Calculated properties

formula & symmetry & case & theory & remark & result & experiment \\
\hline
NbZr$_2$HfN$_4$ & Pmmm & - & DFT-PBEsol & - & θ$_D$ from the mean sound velocity 618.5 K & - \\
Pd$_2$La$_2$PSbO$_2$ & P4mm & - & SevenNet-0 (machine-learned potential) & doubtful: it relaxed to a cell whose proportions differ from the given one's by over 8% & C44 30.33 GPa; ν (Hill average) 0.348; polycrystalline longitudinal sound velocity 4.160 km/s; v$_t$ (polycrystal) 2.006 km/s; θ$_D$ from the mean sound velocity 248.2 K & - \\
Pb$_2$CdSSe$_2$ & Cmc2$_1$ & - & DFT-PBEsol & - & conduction-band effective mass 0.23 m0 & - \\
hafnium tritelluride (HfTe$_3$) & P2$_1$/m & - & DFT (LDA) & - & heat of formation -0.62 eV/atom & - \\
SnBa$_4$GeSeS$_7$ & P1 & - & HISS & doubtful & conduction-band effective mass 0.80 m0 & - \\
ZnCd$_2$MgSe$_4$ & R3m & - & r²SCAN+D4 & - & calculated E$_g$ 1.41 eV & - \\
Zr$_4$C$_3$O & Cmmm & at the lattice parameters of Ti$_4$C$_3$O & DFT-PBEsol & - & electron-phonon coupling constant λ 0.338; electron mean free path λ (300 K) 16.10 nm & - \\
1T-niobium ditelluride & - & - & rev-vdW-DF2 & without LO-TO splitting & highest optical phonon frequency at Γ 252 cm-1 & NbTe2 (monoclinic distorted 1T, C2/m): highest zone-centre phonon 254.1 cm⁻¹ (Raman spectroscopy) \\